tetragonal ZrTi2N3 (space group P4/mmm, #123) by r2SCAN+SOC → computed bandgap energy 0.00 eV
monoclinic Na2YScSe4 (space group P2/m, #10) by DFT-HSE06 → computed bandgap energy 2.41 eV
pyrite-type magnesium dioxide by MGGAC → computed bandgap energy 5.00 eV [observed: MgO2 (Pa-3): optical gap = 4.41 eV (nanostructure, UV-Vis absorption)]
orthorhombic GeH3Cl (germyl chloride) (space group Cmc21, #36) by HISS → computed bandgap energy 6.78 eV
triclinic Al3GaO4 (space group P1, #1) by DFT-PBEsol → computed bandgap energy 2.35 eV
hexagonal HfTa2 (space group P6/mmm, #191) by DFT-HSE06 → computed bandgap energy 0.00 eV
Lu2O2Te (space group P-3m1), +1% biaxial strain in the (10-10) plane, other dimensions held by DFT-HSE06 → computed bandgap energy 0.92 eV
tetragonal BaAgN2 (space group P4/mmm, #123), on the lattice of BaAgO2 by DFT-HSE06 → computed bandgap energy 0.00 eV
MoPdGa (space group P-6m2) by DFT-r2SCAN → computed bandgap energy 0.00 eV
orthorhombic AuInSSe (space group I212121, #24) by DFT (LDA) → computed bandgap energy 0.00 eV
CuAl3Ga2O8 (space group Imm2) by DFT-HSE06 → computed bandgap energy 1.86 eV
hexagonal V2ZnN (space group P63/mmc, #194), on the lattice of Ti2ZnN by DFT-HSE06 → computed bandgap energy 0.00 eV